DFT results

PBE run on NaLaSn2O6 (Fm-3m) finished: ρ = 6.071 g/cc
rSCAN run on tetragonal NbLi₂Se₂ (P-4m2), biaxial ε∥ = +2.4%, (001) plane finished: DOS near EF (about ±0.2 eV) = 0.775 states/eV per atom, energy relative to the unstrained structure = 4.885 meV atom⁻¹, avg. in-plane stress (+ = tension) = 1.501 GPa
MACE-MPA-0 (machine-learned potential) run on rhombohedral TiMg₂SiO₆ (R3), under uniaxial strain of +2% in the [0001] direction finished: average volume per atom = 9.9 Å3/atom
WC+SOC run on CsCl-type ruthenium aluminide, under uniaxial strain of -1.2% in the [110] direction finished: DOS near EF (about ±0.2 eV) = 0.788 states/eV per atom, mean carrier speed at the Fermi energy = 5.470 10⁵ m/s
vdW-DF-cx run on orthorhombic indium oxybromide (InOBr) (Pmmn), under uniaxial strain of +1.5% in the [010] direction finished: softest optical mode frequency at q = 0 (negative if unstable) = 47.96 cm-1
PBEsol run on Heusler Pd₂MnSb (Fm-3m) finished: DOS near EF (about ±0.4 eV) = 0.449 states/eV per atom, spin polarization ratio near the Fermi energy = -9.91 %, maximum local spin moment = 4.046 Bohr magnetons [observed: ordered moment = 4.4 μB (for Mn, magnetic and neutron diffraction study)]
PBEsol run on hexagonal CoAl (P-6m2) finished: average volume per atom = 11.9 Å3/atom
r2SCAN run on Sr3FeTa2O9 (C2) finished: total magnetic moment per atom = 0.27 μB per atom
PET-OMat-S (machine-learned potential) run on MgCd2SeTe2 (P3m1), -2.4% uniaxial strain along [1-100] finished: energy relative to the unstrained structure = 2.402 meV atom⁻¹, uniaxial stress (tension positive) = -0.943 GPa
PBE run on tetragonal GeSi₇ (P-4m2), biaxial ε∥ = -2%, (001) plane finished: average volume per atom = 20.4 Å3/atom
PET-OMat-S (machine-learned potential) run on HgSnSeTe (P4/mmm) finished: average volume per atom = 28.7 Å3/atom
GFN1-xTB (tight binding) run on orthorhombic tin (Sn) (Imma), biaxial ε∥ = -4.5%, (001) plane (remark: doubtful) finished: energy relative to the unstrained structure = 84.85 meV atom⁻¹, avg. in-plane stress (+ = tension) = -14.60 GPa
PET-MAD-S 1.6 (machine-learned potential) run on monoclinic Zn₂GeSiN₄ (Pc) finished: heat of formation = -0.68 eV per atom
rSCAN run on rhombohedral Sn₃Ge₆Si (R3m) (remark: doubtful: it includes the strain energy of another functional's geometry) finished: heat of formation = 0.07 eV per atom
HSE06 run on Cd2WMoO8 (P2), +2.4% uniaxial strain along [001] finished: computed electronic band gap = 3.81 eV
GFN1-xTB (tight binding) run on tetragonal SnCSi₆ (P-42m), under uniaxial strain of +1.5% in the [001] direction finished: average volume per atom = 19.8 Å3/atom
PET-MAD-S 1.6 (machine-learned potential) run on tetragonal SiGe₃ (P-4m2), biaxial ε∥ = -3%, (001) plane finished: average volume per atom = 21.4 Å3/atom
AM05 run on Sr2CuWO6 (I4/m), +3% uniaxial strain along [100] finished: total magnetic moment per atom = 0.00 μB per atom
PBE run on monoclinic lutetium tantalate (LuTaO₄) (P2₁) (remark: without LO-TO splitting) finished: ω_max(Γ) = 766 cm-1
PET-MAD-S 1.6 (machine-learned potential) run on monoclinic Mo₂VSc (P2/m), biaxial ε∥ = +3%, (010) plane finished: softest optical mode frequency at q = 0 (negative if unstable) = 150.4 cm-1
PBE0@PBE run on rutile-type zirconium dioxide (P4₂/mnm) finished: computed direct band gap = 6.381 eV [observed: ZrO2 (monoclinic, P21/c): smallest direct gap = 5.3 eV (electron energy loss spectroscopy)]
Stillinger-Weber (force field) run on trigonal ZnCd₅S₃Se₃ (P3m1), biaxial ε∥ = -0.5%, (0001) plane finished: energy relative to the unstrained structure = 0.522 meV atom⁻¹, avg. in-plane stress (+ = tension) = -0.666 GPa
SevenNet-l3i5 (machine-learned potential) run on rhombohedral Al₂GaScO₆ (R3) finished: C44 = 85.11 GPa, ν_VRH = 0.294, polycrystalline longitudinal elastic wave velocity vl = 8.546 km s⁻¹, speed of sound (shear waves, polycrystal) = 4.614 km s⁻¹, Debye temperature from elastic constants = 715.5 K
GW (G₀W₀@LDA) run on trigonal AlGaAs₂ (P3m1) finished: computed electronic band gap = 1.03 eV
PBEsol run on Sr2ZnOsO6 (P4/mmm) (remark: doubtful: it includes the strain energy of another functional's geometry) finished: heat of formation = -1.93 eV per atom
LDA run on rhombohedral Nb₂Ti₃N₅ (R-3m), +1.2% shear, axes [11-20] and [0001] finished: computed electronic band gap = 0.00 eV
HSE06@PBE run on 2H-zinc sulphide finished: computed electronic band gap = 3.21 eV [observed: band gap = 3.91 eV (2H, 2 K, gap at Gamma)]
PET-OMat-S (machine-learned potential) run on monoclinic yttrium niobate (YNbO₄) (P2₁) finished: average volume per atom = 12.4 Å3/atom [observed: YNbO4 (C2/c): volume = 12.22 Å³/atom (diffraction)]
LDA run on Ga2PAs (P-4m2) finished: average volume per atom = 20.8 Å3/atom
PBEsol run on Ga2AlAs3 (P3m1), +2.4% biaxial strain in the (0001) plane finished: energy relative to the unstrained structure = 12.36 meV atom⁻¹, avg. in-plane stress (+ = tension) = 3.578 GPa
LDA run on rutile TiO2 (P42/mnm), +1% uniaxial strain along [001] finished: energy relative to the unstrained structure = 1.229 meV atom⁻¹, uniaxial stress (tension positive) = 3.994 GPa
PBE run on monoclinic Sn₃GeSi₂N₈ (Pm), biaxial ε∥ = +1%, (001) plane finished: electron effective mass m* = 0.22 m₀